DFT results

Task: estimate the HSE result for Zn<sub>2</sub>SiO<sub>5</sub> [Imm2, No. 44].
Answer: calculated band gap 4.40 eV

Q: What does HSE give for Pb<sub>23</sub>TiSn<sub>8</sub>Te<sub>32</sub> [Cm, No. 8]?
A: The calculated band gap is 0.34 eV.

Task: estimate the G0W0 with spin-orbit coupling result for SbSiTe3 [R-3].
Answer: calculated band gap 0.61 eV
Experimentally, SbSiTe3 (R-3) has a band gap of 0.6 eV (powder, optical absorption edge).

Task: estimate the HSE result for Na2NiVF7 [Imma].
Answer: calculated band gap 3.65 eV

Task: estimate the G0W0 with spin-orbit coupling result for Ga2Si2O7 [P21/c].
Answer: calculated band gap 7.06 eV

Q: What does HSE give for MgHgCd<sub>2</sub>S<sub>4</sub> [I-42m, No. 121]?
A: The calculated band gap is 2.17 eV.

Q: What does HSE give for ZnAl<sub>2</sub>Se<sub>2</sub>S<sub>2</sub> [C2, No. 5]?
A: The calculated band gap is 3.55 eV.

Q: What does r²SCAN give for BaMn<sub>2</sub>O<sub>3</sub> [Immm, No. 71]?
A: The calculated band gap is 1.43 eV.

Q: What does r²SCAN give for UPtGe [Pnma, No. 62]?
A: The calculated band gap is 0.00 eV.

Q: What does an optimally tuned hybrid with spin-orbit coupling give for KLi<sub>2</sub>As [Pmmn, No. 59]?
A: The calculated band gap is 1.98 eV.

Q: What does HSE give for LaGeS<sub>3</sub> [P2<sub>1</sub>/c, No. 14]?
A: The calculated band gap is 2.84 eV.

Task: estimate the HSE result for Bi<sub>4</sub>CdTe<sub>7</sub> [P-3m1, No. 164].
Answer: calculated band gap 0.72 eV

Task: estimate the HSE result for ordered Mg<sub>0.6</sub>Hg<sub>0.4</sub>Te [I-4m2, No. 119].
Answer: calculated band gap 1.45 eV

Task: estimate the DD-r2SCANH result for Mg<sub>2</sub>Ti<sub>3</sub>O<sub>8</sub> [P6<sub>3</sub>mc, No. 186].
Answer: calculated band gap 5.20 eV

Task: estimate the HSE result for Cd<sub>3</sub>Zn<sub>2</sub>TeSe<sub>4</sub> [Imm2, No. 44].
Answer: calculated band gap 1.25 eV

Task: estimate the r2SCAN+U+rVV10 result for pyrochroite manganese(II) hydroxide.
Answer: calculated band gap 2.43 eV

Task: estimate the HSE result for ordered Mg<sub>0.25</sub>Cd<sub>0.75</sub>Te [P-4m2, No. 115].
Answer: calculated band gap 1.95 eV

Task: estimate the an optimally tuned hybrid with spin-orbit coupling result for Ba<sub>3</sub>In<sub>2</sub>O<sub>6</sub> [I4/mmm, No. 139].
Answer: calculated band gap 2.66 eV
In experiments on Ba3In2O6 (I4/mmm), the band gap is 2.8 eV (tetragonal, powder).

Task: estimate the HSE result for BaSrTi2O6 [P4/mmm].
Answer: calculated band gap 3.30 eV
Measurements on BaSrTi2O6 (alloy, Pm-3m) find a band gap of 3.46 eV (film, optical absorption edge).

Q: What does r²SCAN give for NaAlSeS [I2<sub>1</sub>2<sub>1</sub>2<sub>1</sub>, No. 24]?
A: The calculated band gap is 3.83 eV.

Q: What does DD-r2SCANH with spin-orbit coupling give for Na<sub>2</sub>CuP [Cmcm, No. 63]?
A: The calculated band gap is 1.38 eV.

Q: What does HSE give for CdZn4Te4Se [Imm2]?
A: The calculated band gap is 2.03 eV.

Q: What does GW (G0W0 from r2SCAN) give for Bi<sub>2</sub>ZrO<sub>5</sub> [Pnma, No. 62] (start: r²SCAN)?
A: The calculated band gap is 2.60 eV.

Task: estimate the HSE result for Nd<sub>4</sub>Zr<sub>3</sub>TiO<sub>14</sub> [R-3m, No. 166] (remark: 4f levels left out).
Answer: calculated band gap 4.90 eV

Q: What does HSE give for monoclinic GeP [C2/m]?
A: The calculated band gap is 1.50 eV.
As measured, it has a band gap of 0.9 eV.

Q: What does r2SCANh give for YBi<sub>7</sub>Ti<sub>16</sub>O<sub>44</sub> [P1, No. 1]?
A: The calculated band gap is 3.43 eV.

Task: estimate the r2SCAN+rVV10 result for Hg<sub>7</sub>Cd<sub>8</sub>RuTe<sub>8</sub>S<sub>8</sub> [P1, No. 1].
Answer: calculated band gap 0.00 eV

Task: estimate the r2SCAN+U result for Na<sub>2</sub>CrF<sub>4</sub> [P2<sub>1</sub>/c, No. 14].
Answer: calculated band gap 2.42 eV

Q: What does HSE give for Zr3SiO8 [I-42m]?
A: The calculated band gap is 5.66 eV.

Q: What does HSE give for RaAg<sub>2</sub>GeS<sub>4</sub> [I-42m, No. 121]?
A: The calculated band gap is 1.71 eV.

Q: What does r2SCAN+U give for RhMo<sub>7</sub>(P<sub>2</sub>O<sub>7</sub>)<sub>8</sub> [P-1, No. 2]?
A: The calculated band gap is 0.65 eV.

Q: What does DD-RSH-CAM with spin-orbit coupling give for BaHfN<sub>2</sub> [P4/nmm, No. 129]?
A: The calculated band gap is 2.55 eV.
As measured, it has a band gap of 2.17 eV (polycrystal, optical absorption edge).